Crystal & Space group & Case & measured & Method & Remark & Result \\
\hline
Na$_2$CN$_2$ (010) surface & C2/m, No. 12 & 4.9 Å thick & - & r2SCAN+rVV10 & doubtful: it includes the strain energy of another functional's geometry & surface energy 0.44 J/m² \\
Mg$_5$Rh$_6$Cu & C2/m, No. 12 & substitutional Au on the Rh site (next to 2 Cu, 6 Mg and 6 Rh), 1/12 substitution & - & r2SCAN+rVV10 & - & density of states within about 0.4 eV of the Fermi level 0.682 states/eV per atom \\
Fe$_3$Ge & Fm-3m, No. 225 & - & Fe3Ge (Fm-3m): a = 5.77 Å (nanostructure, HAADF-STEM) & r²SCAN & - & lattice constant a 5.752 Å \\
NaH$_3$Co$_2$Mo$_2$O$_{10}$ & C2/m, No. 12 & substitutional Ga on the Co site, 1/4 substitution & - & GGA-PBEsol & - & net spin moment of the cell 8 μB; largest spin moment on one atom 2.345 μB \\
PtAgCuAl$_9$ & P4mm, No. 99 & substitutional Zn on the Al site (site 9 of 9), 1/36 substitution & - & r²SCAN & - & density of states within about 0.4 eV of the Fermi level 0.282 states/eV per atom \\
ordered Cs$_{0.5}$K$_{0.5}$CdSb (11-20) surface & P-3m1, No. 164 & 4.8 Å thick & - & PBEsol+D3(BJ) & doubtful: it includes the strain energy of another functional's geometry & surface energy 0.48 J/m² \\
Hf$_2$SnS$_4$Se$_2$ & P3m1, No. 156 & substitutional As on the S site (site 4 of 4), 1/16 substitution & - & rVV10 & - & substitution energy 2.70 eV \\
V$_7$Mo$_2$ (100) surface & C2/m, No. 12 & 9.0 Å thick & - & r²SCAN & - & mean distance to the nearest neighbour 2.509 Å; distance between the film's outermost nuclei 7.431 Å; shortest distance between two atoms 2.452 Å \\
Y$_2$HfN$_3$ (001) surface & I4/mmm, No. 139 & 14.1 Å thick & - & rev-vdW-DF2 & - & density of states within about 0.2 eV of the Fermi level 0.278 states/eV per atom \\
zinc-blende GaSb & F-43m & V substituting for Ga, 1 in 16 & - & r²SCAN & - & net spin moment of the cell 2 μB; largest spin moment on one atom 2.137 μB \\
In5Sn & R32 & neutral Sn vacancy, 24-atom cell, Sn-rich & - & MACE-MPA-0 (machine-learned potential) & - & formation energy 0.27 eV \\
Sr3Ga2GeSi & C2 & Zn substituting for Ge, 1 in 5 & - & PET-OMAD-S (machine-learned potential) & - & substitution energy 1.12 eV \\
AgZn$_4$ (001) surface & C2/m, No. 12 & 11.6 Å thick & - & GGA-PBEsol & - & work function 4.25 eV \\
Ti$_3$Ru (010) surface & Immm, No. 71 & 6.7 Å thick & - & HSEsol & - & computed band gap 0.00 eV \\
ScZrRuGa & P4mm & neutral Zr-on-Ga antisite, 32-atom cell, from the pure elements & - & GGA-PBEsol & - & formation energy 1.72 eV \\
Ti4SnC2P & P-6m2 & - & - & r²SCAN & - & volume 13.7 Å³ per atom \\
Lu$_2$CAt$_2$ & P-3m1, No. 164 & freestanding sheet, number of layers: 2 & - & HSE06+D3 & - & electron affinity 3.96 eV \\
Ni$_2$As (111) surface & Fm-3m, No. 225 & 12.5 Å thick & - & HSEsol & - & work function 4.82 eV \\
CaRh$_2$Al$_2$ (100) surface & P4/mbm, No. 127 & 3.7 Å thick & - & WC & doubtful: it includes the strain energy of another functional's geometry & surface energy 2.15 J/m² \\
MnIn2GeO6 & R3 & Cu substituting for Mn, 1 in 4 & - & r²SCAN & - & lattice constant a 5.298 Å; lattice constant c 14.04 Å; mean distance from the doped site to its 3 nearest neighbours 1.995 Å; change in volume per atom -0.815 % \\
Al$_7$GeC$_4$O$_4$ & C2/m, No. 12 & well-separated dopants & - & DFT-LDA & doubtful: it includes the strain energy of another functional's geometry & interaction energy of the pair (negative for attraction) -0.922 eV \\
ZnGa$_2$SSe$_3$ & P1, No. 1 & neutral Se-site vacancy (site 2 of 3), relative to the pure elements, supercell of 35 atoms & - & r2SCAN+rVV10 & - & formation energy 2.84 eV \\
wolframite-type NiMoO$_4$ & - & substitutional Ti on the Mo site, 1/8 substitution & - & GGA-PBEsol & not the ground state & substitution energy -1.32 eV \\
LaCrFeP$_2$ & I-4m2, No. 119 & - & - & GGA-PBEsol & - & density of states within about 0.4 eV of the Fermi level 0.775 states/eV per atom; spin polarisation near the Fermi level -13.98 %; largest spin moment on one atom 1.438 μB \\